Calculated properties

tetragonal ZrSn₃O₈ (space group I4̄2m)
functional: SevenNet-0 (machine-learned potential)
volume: 12 Å3/atom

rhombohedral MgLa₂FeS₆ (space group R3̄)
functional: HSE06 hybrid DFT
remark: doubtful
volume: 20 Å3/atom

rhombohedral TiSiC₂ (space group R3m), uniaxially strained by +1% along [0001]
functional: WC
volume: 12 Å3/atom

monoclinic Ga₃AlN₃As (space group Pm), (001) in-plane biaxial strain of -1.2%
functional: HSE06 hybrid DFT
volume: 13 Å3/atom

hexagonal AuCuAl₂O₄ (space group P6̄m2)
functional: LAK
volume: 11 Å3/atom

HfTa3P4 (space group Pm-3m)
functional: r2SCAN meta-GGA
volume: 16 Å3/atom

Mg3ZnTe4 (space group Pmm2)
functional: r2SCAN meta-GGA
volume: 32 Å3/atom

CaMoSe4 (space group I41/a)
functional: DFT (PBEsol)
volume: 27 Å3/atom

CsCl-type iron monosilicide, (110) in-plane biaxial strain of -1%
functional: DFT-LDA
volume: 10 Å3/atom

rhombohedral K₂MgC₂O₆ (space group R3̄m)
functional: HSE06 hybrid DFT
volume: 12 Å3/atom

In5P3As2 (space group C2)
functional: DFT-LDA
volume: 26 Å3/atom

monoclinic AgAuS (space group P2₁/m), (100) in-plane biaxial strain of +1%
functional: rVV10
volume: 23 Å3/atom

trigonal SrBePH (space group P3m1)
functional: r2SCAN meta-GGA
volume: 15 Å3/atom

tetragonal yttrium orthoniobate (space group I4₁/a)
functional: r2SCAN meta-GGA
volume: 12 Å3/atom
experiment: YNbO4 (C2/c): volume 12.36 Å³/atom (diffraction)

trigonal Ba₂H₂O₂ClBr (space group P3m1)
functional: r²SCAN+SOC
volume: 23 Å3/atom

orthorhombic barium trisulfide (BaS₃) (space group Cmcm)
functional: r2SCAN meta-GGA
volume: 30 Å3/atom
experiment: BaS3 (P21212): volume 24.16 Å³/atom (diffraction)